Calculated properties

Al2AsBi(110) surface [I-42d, #122], 10.6 Å thick film by HSE06 -> calculated smallest direct gap 1.470 eV
Ru2PtAl3(101) surface [P4/mmm, #123], 5.7 Å thick film by r²SCAN+SOC (remark: doubtful) -> density of states within about 0.2 eV of the Fermi level 0.607 states/eV per atom
CuInAl4O8 [F-43m, #216], neutral In-on-Al antisite defect (In(Al)), supercell of 56 atoms by r2SCAN -> mean outward shift of the defect site's first shell of neighbours 0.218 Å, largest shift of a host atom 0.292 Å
scandium digermanide(001) surface [Cmcm, #63], 9.4 Å thick film by HISS -> density of states within about 0.2 eV of the Fermi level 0.278 states/eV per atom
wolframite-type iron vanadate [P2/c, #13] by PET-OMat-S (machine-learned potential) (remark: not the ground state) -> volume 10.3 Å³ per atom; vs observed: FeVO4 (Cmcm): volume = 11.86 Å³/atom (diffraction)
Ca3Au2Zn2Sb4 [P-3m1, #164] by HSE06 -> density of states within about 0.4 eV of the Fermi level 0.073 states/eV per atom
In5N2P3 [Cm], neutral P interstitial, 30-atom cell, from the pure elements by PET-OMat-S (machine-learned potential) -> formation energy 1.88 eV
SrMnGe(100) surface [P4/nmm, #129], 4.0 Å thick film by r2SCAN -> density of states within about 0.2 eV of the Fermi level 0.929 states/eV per atom, spin polarisation near the Fermi level 4.86 %, largest spin moment on one atom 3.452 μB
Cd4HgTe5 [I-4m2, #119] by PBEsol -> calculated widest gap near the Fermi level 0.320 eV, calculated gap between filled and empty levels 0.320 eV; vs observed: Cd4HgTe5 (alloy, F-43m): band gap = 1.05 eV (300 K, optical transmission)
Sc4PdIn3, thin film exposing the (110) face, roughly 9 angstroms thick, using the ordered phase's crystallographic axes by PBEsol -> work function 3.82 eV
Cs2PbF6 [P-3m1], (11-20) surface, 6.4 Å film by PBEsol -> surface energy 0.23 J/m²
VFe5C2 [P2_1, #4] by r²SCAN+rVV10 (remark: doubtful) -> magnetic moment 1.35 μB per atom
BaCa6(10-10) surface [R-3, #148], 14.2 Å thick film by PBEsol -> mean distance to the nearest neighbour 3.697 Å, distance between the film's outermost nuclei 12.92 Å, shortest distance between two atoms 3.627 Å
lanthanum niobate [Cmc2_1, #36] by HSEsol -> calculated smallest direct gap 4.739 eV; vs observed: LaNbO4 (C2/c): optical gap = 4.35 eV (from a fit that allows for excitons, at an unstated temperature, by diffuse reflectance, on a powder)
β-yttrium disilicate [C2/m, #12], substitutional Cd impurity at the Si site (Cd(Si)), 1 of 6 replaced by evGW@r²SCAN (remark: doubtful) -> calculated widest gap near the Fermi level 3.389 eV
SrAl, thin film exposing the (11-20) face, ca. 9 Å thick, outermost aluminum exchanged for gallium by r2SCAN -> density of states within about 0.2 eV of the Fermi level 0.932 states/eV per atom
Co4Pt5Zn(110) surface [P4/mmm, #123], 3.8 Å thick film by r²SCAN+rVV10 -> magnetic moment 1.06 μB per atom
ScBr2I [C2/m, #12], substitutional Y impurity at the Sc site (Y(Sc)), 1 of 8 replaced by MACE-MPA-0+D3(BJ) (machine-learned potential) -> substitution energy -0.62 eV
NiPdZn10 [Imm2, #44] by WC -> density of states within about 0.4 eV of the Fermi level 0.285 states/eV per atom
BaScCuSe3 [Cmcm, #63], substitutional I impurity at the Se site (I(Se)) (4-fold site), 1 of 18 replaced by r2SCAN -> calculated widest gap near the Fermi level 1.014 eV, calculated gap between filled and empty levels 0.000 eV
Pb3ZnSSe3 [Amm2, #38] by PET-OMAD-S (machine-learned potential) -> formation energy -0.48 eV per atom
Ba2Ag4BiAs3 [P-4m2] by r2SCAN (remark: doubtful) -> density of states within about 0.4 eV of the Fermi level 0.258 states/eV per atom
Au4Ag5(110) surface [I4/mmm, #139], 6.1 Å thick film by WC (remark: doubtful: the k-mesh, or the interpolation on it, may be too coarse) -> work function 4.72 eV
POF [P2_1, #4], neutral F monovacancy (V(F)), 36-atom supercell, referenced to the pure elements by r²SCAN+D4 (remark: doubtful: it includes the strain energy of another functional's geometry) -> formation energy 4.71 eV
FeCo2 [P-3m1, #164], substitutional Cu impurity at the Fe site (Cu(Fe)), 1 of 12 replaced by r2SCAN -> substitution energy 0.75 eV
TaNi2Al(110) surface [Fm-3m, #225], 12.6 Å thick film by MGGAC -> work function 4.57 eV
WMoS3Te [Pm, #6], neutral Te-on-Mo antisite defect (Te(Mo)) (next to 5 S and 1 Te), 24-atom supercell, referenced to the pure elements by r2SCAN (remark: doubtful: it includes the strain energy of another functional's geometry) -> formation energy 6.38 eV
Fe3Co2Ni3(110) surface [P4mm, #99], 3.4 Å thick film by HSE06 (remark: doubtful: it includes the strain energy of another functional's geometry) -> surface energy 1.74 J/m²
B2NP(100) surface [P-4m2, #115], 10.1 Å thick film by TPSS (remark: doubtful: it includes the strain energy of another functional's geometry) -> surface energy 1.09 J/m²
MgHfNiZn [F-43m] by r2SCAN -> density of states within about 0.2 eV of the Fermi level 0.514 states/eV per atom, mean Fermi velocity 4.131 10⁵ m/s
Au2Cu3Al2, thin film exposing the (001) face, ~13 Å thick, indexed on the ordered crystal's axes, outermost Al replaced by In by HSE06 (remark: doubtful) -> work function 4.15 eV
La2ZnAg7 [Amm2] by PBEsol -> formation energy -0.14 eV per atom